Calculated properties

orthorhombic nickel manganese fluoride NiMnF₈ (space group Imm2, no. 44) / r2SCAN+U / calculated bandgap energy 1.04 eV
MgTeO3 (space group R-3), start: r²SCAN / GW (G₀W₀@r2SCAN) / calculated bandgap energy 5.72 eV
CsCoFeF6 (space group C2/m) / r2SCAN+U / calculated bandgap energy 1.70 eV
orthorhombic MgCl₂ (magnesium chloride) (space group Pnma, no. 62) / hybrid DFT (HSE06) / calculated bandgap energy 6.70 eV [observed: MgCl2 (R-3m): band gap 9.2 eV]
trigonal zinc indium sulfide Zn₃In₂S₆ (space group P3m1, no. 156) / hybrid DFT (HSE06) / calculated bandgap energy 0.77 eV [observed: band gap 2.8 eV (optical absorption)]
tetragonal sodium gold phosphide NaAu₂P (space group P4/nmm, no. 129) / HSEsol / calculated bandgap energy 0.00 eV
tetragonal cesium silver titanium sulfide Cs₂Ag₂TiS₄ (space group P4₂/mcm, no. 132) / r2SCAN+rVV10 / calculated bandgap energy 1.75 eV [observed: band gap 2.44 eV (optical absorption)]
tetragonal lithium erbium oxide LiErO₂ (space group I4₁/amd, no. 141) / hybrid DFT (HSE06) (remark: 4f levels left out) / calculated bandgap energy 6.03 eV
rhombohedral magnesium nickel oxide Mg₃Ni₄O₈ (space group R3̄m, no. 166) / PBE+U / calculated bandgap energy 1.35 eV
trigonal barium beryllium arsenide BaBe₂As₂ (space group P3̄m1, no. 164) / hybrid DFT (HSE06) / calculated bandgap energy 0.61 eV
K2NiF5 (space group P4/mmm) / hybrid DFT (HSE06) / calculated bandgap energy 3.55 eV
PbCu2O2 (space group C2/c) / DFT-PBE / calculated bandgap energy 0.66 eV [observed: band gap 1.7 eV (powder, optical measurement)]
rhombohedral potassium manganese iridium oxide K₂MnIrO₆ (space group R3, no. 146) / DFT (r2SCAN) / calculated bandgap energy 0.36 eV
trigonal BiTeI (bismuth telluroiodide) (space group P3m1, no. 156), start: r²SCAN / GW (G₀W₀@r2SCAN) / calculated bandgap energy 1.85 eV [observed: band gap 0.36 eV (trigonal polar layered, optical spectroscopy)]
trigonal TlSc₂AsS₂ (space group P3̄m1, no. 164) / rev-vdW-DF2 / calculated bandgap energy 0.17 eV
monoclinic Hg₂GeF₆ (space group C2/m, no. 12) / PBE0 / calculated bandgap energy 4.53 eV
CsAlF4 (space group I41/amd) / DFT-PBE / calculated bandgap energy 6.81 eV
Mg4TiSiO8 (space group Pmn21) / r2SCANh / calculated bandgap energy 6.13 eV
trigonal cesium silver oxide CsAg₃O₂ (space group P3̄m1, no. 164) / hybrid DFT (HSE06) / calculated bandgap energy 2.57 eV
tetragonal MgAl₂S₄ (magnesium thioaluminate) (space group I4̄, no. 82) / DD-RSH-CAM / calculated bandgap energy 5.37 eV [observed: MgAl2S4 (Pnma): optical gap 4.33 eV (at 13 K, by optical absorption, on a single crystal)]
hexagonal cerium copper germanide CeCuGe (space group P6₃/mmc, no. 194) / DFT (r2SCAN) / calculated bandgap energy 0.00 eV
rhombohedral ordered TlI₀.₅Br₀.₅ (space group R3̄m, no. 166) / hybrid DFT (HSE06) / calculated bandgap energy 2.63 eV
monoclinic Sr₃Sn₄O₅Se₆ (space group Cm, no. 8) / hybrid DFT (HSE06) / calculated bandgap energy 2.39 eV
tetragonal PtS (platinum(II) sulfide) (space group P4₂/m, no. 84) / hybrid DFT (HSE06) / calculated bandgap energy 1.27 eV [observed: PtS (P42/mmc): band gap 1.4 eV (powder, diffuse reflectance)]
monoclinic CsNa₂BP₂ (space group Cm, no. 8) / hybrid DFT (HSE06) / calculated bandgap energy 2.66 eV
LiTlO (space group P3m1) / hybrid DFT (HSE06) / calculated bandgap energy 1.60 eV
rhombohedral PaAg₂ intermetallic (space group R3̄m, no. 166) / r2SCAN+rVV10 / calculated bandgap energy 0.00 eV
Ba2PdH4 (space group Pnma) / r2SCANh / calculated bandgap energy 2.42 eV
LiTaCoGa (space group F-43m) / DFT-PBE / calculated bandgap energy 1.03 eV
KLiPbCl6 (space group P-31c) / r2SCAN+rVV10 / calculated bandgap energy 2.13 eV
Ac3Pt4Ge4 (space group C2/m) / DFT-PBEsol / calculated bandgap energy 0.00 eV
orthorhombic V₃Ir₅ intermetallic (space group Cmmm, no. 65) / DFT-PBE / calculated bandgap energy 0.00 eV